Calculated properties

Task: estimate the rVV10 result for AlB<sub>2</sub>N<sub>3</sub> in Cmcm (at 4 GPa).
Answer: calculated direct band gap 2.806 eV

Task: estimate the r2SCAN result for Ga<sub>5</sub>NP<sub>3</sub>As in Imm2.
Answer: mass density 4.728 g/cm3, average nearest-neighbor distance ⟨d<sub>NN</sub>⟩ 2.271 Å, cell parameter a 3.766 Å, cell length b 3.766 Å, c lattice constant 26.27 Å and average of the 4 shortest interatomic distances from the Ga site 2.302 Å

Task: estimate the PBE+U result for EuAuCd in Pnma.
Answer: volume 26.3 Å³ per atom
In the lab, it shows a volume of 24.91 Å³/atom (diffraction).

Task: estimate the PBE+D3(BJ) result for NbMoS4 in P-6m2 (-1% uniaxial strain along [11-20]).
Answer: cell parameter a 3.222 Å, c lattice constant 11.96 Å, mass density 4.929 g/cm3, average nearest-neighbor distance ⟨d<sub>NN</sub>⟩ 2.427 Å, min. Mo–1NN distance 2.408 Å and longest Mo–neighbour distance in the first coordination sphere 2.417 Å

Task: estimate the LDA result for GeSi<sub>9</sub> in Cm (+1% uniaxial strain along [010]).
Answer: calculated direct band gap 0.869 eV

Task: estimate the PBE result for V5Hg3B in P63/mcm.
Answer: heat of formation 0.22 eV atom⁻¹

Task: estimate the LDA result for Ba<sub>2</sub>C (barium carbide) in R-3m (remark: doubtful).
Answer: electronic density of states near the Fermi level (within about 0.2 eV) 1.003 states/eV per atom

Task: estimate the r2SCAN result for NbW7 in Cmmm.
Answer: electronic density of states near the Fermi level (within about 0.2 eV) 0.373 states/eV per atom

Task: estimate the PBEsol result for Pb<sub>2</sub>SnNb<sub>3</sub>O<sub>9</sub> (lead tin niobium oxide) in P4/mmm (+3% shear strain between [001] and [100]).
Answer: average nearest-neighbor distance ⟨d<sub>NN</sub>⟩ 2.171 Å, min. Nb–1NN distance 2.007 Å and longest Nb–neighbour distance in the first coordination sphere 2.026 Å

Q: What does PBEsol give for LiInHf<sub>2</sub>O<sub>6</sub> (lithium indium hafnium oxide) in R3 (+1% uniaxial strain along [0001])?
A: The volume is 12.1 Å³ per atom.

Task: estimate the LDA result for SbVSe<sub>4</sub> in P-6m2 (no spin).
Answer: volume 21.1 Å³ per atom

Q: What does PET-OMat-S+D3(BJ) (machine-learned potential) give for NaInSe<sub>2</sub> (sodium indium selenide) in R-3m (-1.2% uniaxial strain along [1-100])?
A: The lowest Γ-point phonon frequency excluding acoustic modes (imaginary reported as negative) is 94.08 cm-1.

Task: estimate the TPSS result for the Fe-Co-Ni compound FeCo<sub>2</sub>Ni<sub>2</sub> in I4/mmm.
Answer: net magnetic moment μ 1.45 μB per atom

Q: What does LAK give for MgAgN (magnesium silver nitride) in F-43m?
A: The heat of formation is 0.27 eV atom⁻¹.

Q: What does PBE give for YSc2N3 in Immm (remark: without LO-TO splitting)?
A: The ω<sub>max</sub>(Γ) is 534 cm-1.

Task: estimate the rigid-ion Morse (force field) result for BaCaTi<sub>2</sub>O<sub>6</sub> (barium calcium titanium oxide) in Pmm2 (remark: doubtful).
Answer: volume 12.1 Å³ per atom

Task: estimate the MACE-MPA-0 (machine-learned potential) result for the Ti-Nb-Co compound TiNbCo<sub>6</sub> in P4/mmm (remark: without LO-TO splitting).
Answer: ω<sub>max</sub>(Γ) 275 cm-1

Q: What does LDA+U give for LiBiV<sub>4</sub>O<sub>12</sub> (lithium bismuth vanadium oxide) in P-1 (at 2.5 GPa)?
A: The reciprocal of the direction-averaged inverse hole effective mass is 0.819 mₑ.

Q: What does r2SCAN give for In2AlN2As in P3m1 (remark: doubtful: the cell is unstable against strain in DFT)?
A: The single-crystal elastic constant C11 is 146.3 GPa, the single-crystal elastic constant C12 is 79.64 GPa, the single-crystal elastic constant C13 is 5.69 GPa, the single-crystal elastic constant C33 is 21.76 GPa and the single-crystal elastic constant C44 is -30.53 GPa.

Q: What does PBE give for LiAgO (lithium silver oxide) in R3m?
A: The electronic density of states near the Fermi level (within about 0.4 eV) is 0.472 states/eV per atom.

Q: What does PBE give for SmB5P in P4mm, #99?
A: The volume is 11.6 Å³ per atom.

Q: What does r2SCAN give for FeTe2 in P63/mmc (remark: doubtful: it includes the strain energy of another functional's geometry)?
A: The E − E(Pnnm) is 111.3 meV per atom.

Task: estimate the PBEsol result for lithium iodide in Fm-3m (-3% biaxial strain in the (001) plane, other dimensions held) (remark: without LO-TO splitting).
Answer: ω<sub>max</sub>(Γ) 217 cm-1
Measurements on LiI (Fm-3m) find a highest zone-centre phonon of 144 cm⁻¹ (film, far-infrared transmission).

Q: What does PBEsol give for NaZnP in P4/nmm (-1.5% uniaxial strain along [001])?
A: The average transverse strain is 0.289 %.

Q: What does PBEsol give for Ga<sub>2</sub>Al<sub>2</sub>P<sub>3</sub>As in R3m?
A: The volume is 20.9 Å³ per atom.

Task: estimate the PBE result for BaPbOS in R3m (-1% uniaxial strain along [0001]).
Answer: electron effective mass m* 0.30 mₑ

Task: estimate the MEAM (force field) result for the Mn-Fe-Ni compound MnFe<sub>2</sub>Ni<sub>9</sub> in P4/mmm (+3% biaxial strain in the (110) plane).
Answer: E<sub>strained</sub> − E<sub>unstrained</sub> 20.21 meV per atom and average in-plane normal stress (+ tensile, − compressive) 9.216 GPa

Task: estimate the PBEsol result for cubic strontium hafnium oxide in Pm-3m.
Answer: mass density 7.564 g/cm3, average nearest-neighbor distance ⟨d<sub>NN</sub>⟩ 2.220 Å, cell parameter a 4.101 Å and average of the 6 shortest interatomic distances from the Hf site 2.050 Å
Measurements on SrHfO3 (Pm-3m) find a = 4.08 Å (E2_1 (perovskite type)). Measurements on SrHfO3 (orthorhombic perovskite, Pnma) find a density of 7.6 g/cm³.

Task: estimate the PBEsol result for the Co-Pd compound Co<sub>11</sub>Pd<sub>3</sub> in P3m1.
Answer: heat of formation 0.08 eV atom⁻¹

Task: estimate the PBE result for CuZnSn<sub>2</sub>O<sub>6</sub> (copper zinc tin oxide) in R3.
Answer: electronic density of states at the Fermi level N(E<sub>F</sub>) 0.486 states/eV per atom, spin polarization P close to the Fermi level -100 % and largest atomic spin magnetic moment 0.629 Bohr magnetons

Q: What does PBE give for HoCo3Si7 in R-3c?
A: The volume is 13.4 Å³ per atom.

Q: What does PBE give for Ni<sub>5</sub>Hg<sub>2</sub>GaC<sub>2</sub> (nickel mercury gallium carbide) in P4/mbm?
A: The cell parameter a is 9.450 Å and the c lattice constant is 2.746 Å.